First-principles data

AM05 gives Ti2Ni (Fd-3m) (at 3 GPa) (remark: doubtful: the average over energy may be far from the value at the Fermi level itself, and can even change the other way) a density of states N(E) averaged over approximately EF ± 0.4 eV of 1.460 states/eV per atom.

DFT-PBEsol gives Cr3Se4 (C2/m) (magnetic moments reversed on every other (010) plane) a density of states N(E) averaged over approximately EF ± 0.4 eV of 0.504 states/eV per atom, a max. atomic spin moment ms of 2.737 μ_B and a ΔE vs. ferromagnetic start of -28.81 meV per Cr atom. Experiment gives Cr3Se4 (C2/m) an ordered moment of 4 μB (for Cr, 4.2 K, Cr I site).

DFT-PBEsol predicts that CoNi3Cu8 (Pm-3m) (biaxially strained by -3.6% in the (110) plane) has a density of states N(E) averaged over approximately EF ± 0.4 eV of 0.895 states/eV per atom, a spin polarization near EF of -30.64 % and a max. atomic spin moment ms of 1.520 μ_B.

SCAN predicts that NaMg14Nb (P-6m2) has a density of states N(E) averaged over approximately EF ± 0.4 eV of 0.521 states/eV per atom.

DFT-PBE gives Ag5NiSn2 (Pm) (biaxially strained by +1.2% in the (100) plane) a density of states N(E) averaged over approximately EF ± 0.4 eV of 0.394 states/eV per atom.

DFT-PBE gives CoPd3Cu2Sn6 (P-3m1) (constrained to the CoAg3Cu2Sn6 lattice) a density of states N(E) averaged over approximately EF ± 0.4 eV of 0.615 states/eV per atom.

DFT-PBE gives Hf3NbO8 (I-42m) (-1.5% strain along the [001] axis, no transverse cell relaxation) (remark: doubtful: the average over energy may be far from the value at the Fermi level itself, and can even change the other way) a density of states N(E) averaged over approximately EF ± 0.4 eV of 0.341 states/eV per atom.

DFT-r2SCAN gives CsRbAg2F6 (P4/mmm) (P4/mmm order with 67% unlike pairs) (remark: doubtful: the cells may differ in a second way, such as a distortion that only some of them made, so their differences needn't come from the stated change) a density of states N(E) averaged over approximately EF ± 0.4 eV of 0.283 states/eV per atom and an energy relative to the ordered I422 structure of 0.131 meV per atom.

DFT-PBEsol predicts that CaMn2P2 (P-3m1) (ferromagnetic) has a density of states N(E) averaged over approximately EF ± 0.4 eV of 0.724 states/eV per atom, a spin polarization near EF of -1.11 % and a max. atomic spin moment ms of 1.725 μ_B.

DFT-PBEsol gives NiAg3In8 (C2) (-0.5% uniaxial strain parallel to [001]) (remark: doubtful) a density of states N(E) averaged over approximately EF ± 0.4 eV of 0.371 states/eV per atom.

PW91 predicts that Au3Cu5Sb8 (P-3m1) has a density of states N(E) averaged over approximately EF ± 0.4 eV of 0.426 states/eV per atom.

DFT-PBEsol predicts that Ti3Nb3C4Si2 (P3m1) has a density of states N(E) averaged over approximately EF ± 0.4 eV of 0.397 states/eV per atom.

WC predicts that La4B2N5 (C2/m) (-0.8% uniaxial strain parallel to [100]) has a density of states N(E) averaged over approximately EF ± 0.4 eV of 0.143 states/eV per atom.

DFT-PBEsol gives CoF3 (R-3c) a density of states N(E) averaged over approximately EF ± 0.4 eV of 0.969 states/eV per atom, a spin polarization near EF of -58.99 % and a max. atomic spin moment ms of 2.416 μ_B. Experimentally, it has an ordered moment of 4.4 μB (rhombohedral VF3 type, for Co, neutron diffraction).

DFT-r2SCAN predicts that Sr4Fe4O11 (Cmmm) (-3% uniaxial strain parallel to [001]) has a density of states N(E) averaged over approximately EF ± 0.4 eV of 0.193 states/eV per atom, a spin polarization near EF of -39.73 %, a max. atomic spin moment ms of 3.821 μ_B, an E_strain of 9.492 meV per atom and a uniaxial stress σ (positive in tension) of -8.285 GPa. As measured, unstrained Sr4Fe4O11 (orthorhombic oxygen-vacancy-ordered perovskite, Cmmm) has an ordered moment of 3.55 μB (powder, for Fe, neutron diffraction).

DFT-PBE gives Y4Al4Ge3Si (Amm2) a density of states N(E) averaged over approximately EF ± 0.4 eV of 0.303 states/eV per atom.

DFT-r2SCAN predicts that Pb3Si5Ge8 (Pmm2) (on the lattice of Sn3Si5Ge8) has a density of states N(E) averaged over approximately EF ± 0.4 eV of 0.091 states/eV per atom.

DFT (LDA) gives CrFePtNi (Pmm2) a density of states N(E) averaged over approximately EF ± 0.4 eV of 1.023 states/eV per atom and a max. atomic spin moment ms of 2.292 μ_B.

PBE+D3(BJ) gives WSn3S8 (Imm2) (on the lattice of WMo3S8) a density of states N(E) averaged over approximately EF ± 0.4 eV of 0.256 states/eV per atom.

DFT (LDA) gives GaInBAs3 (P6_3mc) a density of states N(E) averaged over approximately EF ± 0.4 eV of 0.405 states/eV per atom.

DFT (LDA) predicts that CuAl2O4 spinel (remark: doubtful) has a density of states N(E) averaged over approximately EF ± 0.4 eV of 0.413 states/eV per atom and a spin polarization near EF of -94.87 %.

DFT-r2SCAN gives NbO2 (Pa-3) a density of states N(E) averaged over approximately EF ± 0.4 eV of 0.777 states/eV per atom.

DFT-PBE gives Zn8S2Se3Te3 (Pmm2) a density of states N(E) averaged over approximately EF ± 0.4 eV of 0.177 states/eV per atom.

DFT-r2SCAN predicts that Ca3HgCu2O6 (P2/m) has a density of states N(E) averaged over approximately EF ± 0.4 eV of 0.132 states/eV per atom.